Simulation summary

In the lab, bulk GaAs (zincblende, F-43m) shows a band gap of 1.43 eV. PBE0@PBE gives the (110) surface plane of zinc blende gallium arsenide (8.1 Å thick film) a computed energy band gap of 2.34 eV.

Experimentally, GeS (Pnma) has a band gap of 1.6 eV (nanostructure, 60 layers, absorption edge). revPBE gives an isolated sheet of orthorhombic germanium monosulfide (2-layer slab) a computed energy band gap of 1.55 eV.

RPBE predicts that the (112̄0) surface plane of rhombohedral Ti₂CO in R3̄m (9.0 Å thick film) has a computed energy band gap of 0.00 eV.

PBE+D3(BJ) gives cubic AlAg₂Mg in Fm3̄m a computed energy band gap of 0.00 eV.

In experiments on SiO2 (P3121), the band gap is 9.0 eV (quartz, approximate). HSE06+D3(BJ) gives alpha-quartz SiO2 in P3121 a computed energy band gap of 7.59 eV.

PW91 predicts that the (001) surface plane of orthorhombic Nb₃N₅ in Cmcm (10.3 Å thick film) has a computed energy band gap of 0.85 eV.

PBEsol predicts that the (112̄0) surface plane of rhombohedral YAlO₃ (yttrium orthoaluminate) in R3̄c (7.9 Å thick film) has a computed energy band gap of 3.99 eV.

PBE0@PBE gives the (100) surface of GaAlAs2 in C2 (8.1 Å film) a computed energy band gap of 2.40 eV.

In the lab, PbSb2O6 (P-31m) shows a band gap of 3.54 eV (powder, UV-vis diffuse reflectance). HSE06 predicts that PbSb2O6 in P-31m has a computed energy band gap of 3.11 eV.

PBEsol+D3 predicts that rhombohedral GaAl₃BAs₅ in R3m (remark: doubtful: the gap is so narrow that the bands may be crossed or inverted) has a computed energy band gap of 0.12 eV.

PBE0@PBE gives a (100) thin film of GeSiN₂O (around 10 Å in thickness, indices relative to the ordered structure's axes, outermost N exchanged for P) a computed energy band gap of 3.73 eV.

PBE gives the (100) surface plane of monoclinic ZnPdMg₄ in C2/m (5.1 Å thick film) a computed energy band gap of 0.00 eV.

revPBE predicts that a sheet of HfZrS2Se2 has a computed energy band gap of 0.71 eV.

PBEsol predicts that the (010) surface plane of monoclinic Ge₅STe₄ in Cm (6.1 Å thick film) has a computed energy band gap of 0.34 eV.

PBEsol gives BaSr2Pt3Sb3 in R32 a computed energy band gap of 0.00 eV.

PBE0@PBE gives a sheet of Pb3SnI8 in P2/m (1 layer) (remark: doubtful: the step to a band edge, which was taken from another method's bands, may not hold here) a computed energy band gap of 3.59 eV.